DFT results

In experiments on TiB2 (P6/mmm), the volume is 8.55 Å³/atom (diffraction). hexagonal TiB2 was studied in PET-OMat (a learned potential that was trained on PBE), at its own relaxed structure and not DFT's, where its cell volume per atom equals 8.6 A^3/atom.
Ru2TiSi in Fm-3m was studied in r2SCAN+D3, where its formation energy from the elements equals -1.01 eV/atom.
Within HSEsol, marcasite FeTe2 in Pnnm, No. 58 is found to have a theoretical minimum direct energy gap of 1.57 eV.
Within r2SCANh, BiCuOSe in P4/nmm is found to have a theoretical minimum direct energy gap of 1.23 eV.
Experimentally, Ho1 Rh1 (Pm-3m) has a = 3.388 Å (diffraction). Ho1 Rh1 in Pm-3m, No. 221 was studied in vdW-DF3-opt2, where its lattice parameter a equals 3.374 Å.
Within DFT (LDA), Cu3 Sb1 Se4 in I-42m, No. 121 is found to have a C33 of 94.7 GPa, a C44 of 32.5 GPa and a C66 of 29.3 GPa.
Measurements on Pb2V2O5(SeO3)2 (P-1) find a volume of 14.04 Å³/atom (293 K, diffraction). Pb2V2O5(SeO3)2 in P-1 was studied in DFT (LDA), where its cell volume per atom equals 13.2 A^3/atom.
Measurements on Au1 Cl4 Rb1 (C2/c) find an optical gap of 2.37 eV (layered ABX4 type, monoclinic, powder absorption spectroscopy). Within optB88-vdW, Au1 Cl4 Rb1 in C2/c, No. 15 is found to have a theoretical energy gap of 1.75 eV.
As measured, I1 Li1 O3 (P63) has a static permittivity of 6.6 (for longitudinal-wave transducer element). Within r2SCAN+rVV10, I1 Li1 O3 in P63, No. 173 is found to have a static dielectric constant of 7.8.
Within revPBE+D3, Li1 Mg1 O4 V1 in Cmcm, No. 63 (remark: of the electrons alone, at long wavelengths) is found to have a refractive index n of 1.89 and a double refraction of 0.0222.
In experiments on MnMoO4 (C2/m), the refractive index is 2.11 (mean index, strongly birefringent). wolframite-type MnMoO4 in P2/c, No. 13 was studied in RPBE (remark: of the electrons alone, at long wavelengths), where its refractive index n equals 2.99 and its double refraction equals 0.631.
Si3 Y5 in P63/mcm, No. 193 was studied in DFT-r2SCAN, where its cohesive energy equals 5.12 eV/atom.
Within RPBE, cubic TlMnCl3 is found to have a cell volume per atom of 27.6 A^3/atom.
Measurements on Ti2Ga (P63/mmc) find a formation enthalpy of -117 kJ/mol (powder, 298 K, direct synthesis calorimetry). Within rVV10, Ti2Ga in P63/mmc is found to have a formation energy from the elements of -0.36 eV/atom.
Within HSE06+D3, MgCu2-type YFe2 is found to have a cell volume per atom of 16.9 A^3/atom.
In the lab, CdIn2O4 (Fd-3m) shows a volume of 13.75 Å³/atom (diffraction). Within DFT-PBEsol, spinel CdIn2O4 in Fd-3m is found to have a cell volume per atom of 13.9 A^3/atom.
Within PBEsol+U, on the crystal relaxed again in that, with a U of 3.5 eV on Fe and 6.2 eV on Ni, inverse spinel NiFe2O4 in Imma is found to have a maximum phonon frequency at Γ with the non-analytical term correction of 677 cm⁻¹.
NH4Cl in P-43m was studied in DFT (LDA), where its lattice parameter a equals 3.705 Å.
Within DFT-r2SCAN, Ba5 In4 S7 Te4 in Imm2, No. 44 is found to have a formation energy from the elements of -1.55 eV/atom.
As measured, RbCl (Fm-3m) has a bulk modulus of 16.22 GPa (rock salt, single crystal, from stiffness constants). B1 RbCl was studied in DFT-r2SCAN, where its bulk modulus K equals 17 GPa.
Measurements on NiTa2O6 (P42/mnm) find an ordered moment of 1.6 μB (for Ni, 1.5 K, neutron powder diffraction). trirutile-type NiTa2O6 was studied in revPBE+D3 (remark: D3 may have made this false), where its spin moment at the Ni site equals 1.55 μ_B.
As measured, Br9 Cs3 Sb2 (P-3m1) has a = 7.896, c = 9.699 Å (trigonal layered halide perovskite, synchrotron powder XRD). Within DFT-r2SCAN, Br9 Cs3 Sb2 in P-3m1, No. 164 is found to have a lattice parameter a of 7.981 Å and a lattice constant c of 9.794 Å.
As measured, SrMoO4 (I41/a) has a static permittivity of 9.49 (ceramic, microwave frequency). Within DFT-HSE06, tetragonal SrMoO4 is found to have a static dielectric constant of 9.6.
In the lab, CaH2 (Pnma) shows a cohesive energy of 2.75 eV per atom. Within r2SCAN+rVV10, cotunnite-type CaH2 is found to have a cohesive energy of 2.99 eV/atom.
Experimentally, Ba2MgWO6 (Fm-3m) has a volume of 13.35 Å³/atom (diffraction). Within optB88-vdW, double perovskite Ba2MgWO6 is found to have a cell volume per atom of 13.5 A^3/atom.
Experiment gives Ca1 H2 O2 (P-3m1) a bulk modulus of 31.6 GPa (single crystal, Brillouin scattering). Ca1 H2 O2 in P-3m1, No. 164 was studied in BLYP, Reuss's bound, as under hydrostatic pressure, where its bulk modulus K equals 14 GPa.
Cu1 Fe1 Se2 in P-42m, No. 111 was studied in DFT-HSE06, where its spin moment at the Fe site equals 3.65 μ_B.
Experimentally, Mg1 O1 (Fm-3m) has a longitudinal speed of sound of 9.692 km/s (periclase, 298 K, isotropic average from single crystal, ultrasonic interferometry), a transverse speed of sound of 6.014 km/s (rock salt, 300 K, Hill average of single-crystal constants, ultrasonic pulse) and a Debye temperature of 942 K (periclase, 298 K, from elastic constants, from room-temperature elastic data). Mg1 O1 in Fm-3m, No. 225 was studied in PBE+D3, where its longitudinal velocity of sound equals 9.61 km s⁻¹, its shear wave velocity equals 6.00 km s⁻¹ and its Debye temperature TD equals 933 K.
Within r2SCAN+U, PbFeO(BO3) in Pnma (remark: in its own antiferromagnetic order) is found to have a net magnetization of 0.00 μB per atom.
When RhAs3 (Im-3) is measured, the bulk modulus is 130 GPa (skutterudite). Within r2SCAN+D4, skutterudite RhAs3 is found to have a bulk modulus K of 133 GPa.
Within vdW-DF2, rock-salt MgS in Fm-3m is found to have an isotropic modulus of rigidity of 48.0 GPa, an orientation-averaged Young's modulus of 117 GPa, a ν (polycrystalline) of 0.216, a C11 of 119 GPa, a C12 of 43.1 GPa and a C13 of 43.1 GPa.
In the lab, In1 Li1 S2 (Pna21) shows a volume of 22.43 Å³/atom (diffraction). In1 Li1 S2 in Pna21, No. 33 was studied in BEEF-vdW, where its cell volume per atom equals 23.5 A^3/atom.